C8H12CuN6O6 (P-1): calculated and measured properties

Volume. Calculations give 9.55 Å³/atom with r²SCAN+rVV10. Experiment gives 10.09 Å³/atom (123 K, diffraction).